First-principles data

Task: estimate the PET-OMat-S (machine-learned potential) result for AgTaNbSb$_3$ (silver tantalum niobium antimonide) [I2$_1$2$_1$2$_1$].
Answer: volume 21.3 Å³ per atom

As measured, NaTaO3 (Pm-3m) has a volume of 12.15 Å³/atom (diffraction).
Q: What does DFT (PBEsol) give for cubic NaTaO3 [Pm-3m]?
A: The volume is 12.3 Å³ per atom.

Task: estimate the DFT-LDA result for SrPbH$_2$O$_2$ClBr [P3m1] ([11$\bar{2}$0] axis strained uniaxially by -0.8%).
Answer: volume 18.1 Å³ per atom

When NbC0.5 (alloy, orthorhombic) is measured, the band gap is 0 eV (a metal, no gap).
Q: What does WC give for niobium hemicarbide [P$\bar{3}$m1]?
A: The calculated band gap is 0.00 eV.